DFT results

1. GdCl3 in P63/m: DFT (PBE) calculated widest band gap in the vicinity of the Fermi level 2.057 eV, calculated energy of the lowest unoccupied state relative to the highest occupied state 2.057 eV
2. TiO in P-6m2, (11-20) surface, 7.0 Å film: PBEsol+U (remark: doubtful: it includes the strain energy of another functional's geometry) surface formation energy 2.38 J/m^2
3. TiSb2 in I4/mcm, (101) surface, 6.5 Å film: DFT (PBEsol) surface formation energy 1.09 J/m^2
4. BrPTi in Pmmn: PBE+D3(BJ) lattice constant a 3.504 Å, lattice constant b 4.831 Å, unit-cell edge length c 7.575 Å, mass density 4.111 g cm⁻³, mean nearest-neighbour (NN) spacing 2.476 Å, mean interlayer spacing ⟨d⟩ 7.575 Å
5. indium oxide (In2O3), (0001) slab, thickness of about 10 Å, with substitution of the outermost In by Y: DFT (PBE) electron affinity χ 1.82 eV
6. ilmenite CdSnO3 in R-3, (11-20) surface, 5.5 Å film: MACE-MPA-0+D3(BJ) (machine-learned potential) surface formation energy 1.29 J/m^2
7. Ag4SeTe in Pc, (010) surface, 4.3 Å film: DFT (PBEsol) calculated minimum direct band gap 1.453 eV
8. zinc silicate (Zn2SiO4) in Pbam, (010) face, 4.7 Å thick film: r2SCAN+D3(BJ) electron affinity χ 3.07 eV
9. ordered Ga0.5Al0.5Sb in Cm: MACE-MPA-0 (machine-learned potential) shear modulus (VRH average) 25.60 GPa, E_VRH 65.87 GPa, Poisson's ratio (Voigt–Reuss–Hill average) 0.287, Vickers hardness H_V from an empirical formula 3.866 GPa [observed: Ga0.5Al0.5Sb (alloy, F-43m): Knoop hardness = 335 kgf/mm² (polycrystal)]
10. ordered In0.5Al0.5As0.5Sb0.5 in Pm: PET-OMat-S+D3(BJ) (machine-learned potential) formation enthalpy -0.13 eV per atom
11. niobium digermanide (NbGe2) in I4/mmm: r2SCAN meta-GGA calculated E_g 0.00 eV [observed: NbGe2 (P6222): band gap = 0 eV (a metal, no gap)]
12. rocksalt titanium carbide(001) slab in Fm-3m, 6.5 Å thick film: MEAM (force field) surface formation energy 2.96 J/m^2 [observed: TiC (Fm-3m): mean surface energy = 1.19 J/m² (face)]